Simulation summary

TaZrC2 (space group P4mm, tetragonal), using the TiTaC2 cell parameters | PBEsol | density of states within about 0.4 eV of the Fermi level: 0.255 states/eV per atom
In2Ga2AlN5 (space group R3m) | GFN1-xTB (tight binding) | shear modulus (Hill average): 40.79 GPa | Young's modulus (Hill average): 106.0 GPa | elastic constant C11: 145.8 GPa | elastic constant C12: 59.68 GPa | elastic constant C13: 54.43 GPa | elastic constant C33: 161.8 GPa
SiGe (space group P-3m1, trigonal), under biaxial strain of -1.5% in the (0001) plane | Tersoff (force field) | volume: 20.8 Å³/atom
PbCd2S3 (space group P6_3mc, hexagonal) | PBEsol (remark: doubtful: two programs disagree under PBEsol) | electron effective mass: 0.57 m_e
In3Hg2Li3Te8 (space group P-4, tetragonal) | SevenNet-l3i5 (machine-learned potential) | shear modulus (Hill average): 11.27 GPa | Young's modulus (Hill average): 29.52 GPa | elastic constant C11: 34.61 GPa | elastic constant C12: 20.69 GPa | elastic constant C13: 21.37 GPa | elastic constant C33: 36.68 GPa
GaS (gallium monosulfide) (space group R3m, rhombohedral), under biaxial strain of -1.5% in the (0001) plane | r2SCAN+D4 | volume: 21.2 Å³/atom [experimental value: unstrained GaS (P63/mmc): volume = 21.57 Å³/atom (diffraction)]
AgPdBa2C (space group P4/mmm, tetragonal) | MACE-MPA-0 (machine-learned potential) | lowest optical phonon at the zone centre (negative if imaginary): 39.69 cm⁻¹
AlNiCo2NbTi (space group C2/m, monoclinic) | vdW-DF-cx (remark: doubtful: it includes the strain energy of another functional's geometry) | formation energy: -0.35 eV/atom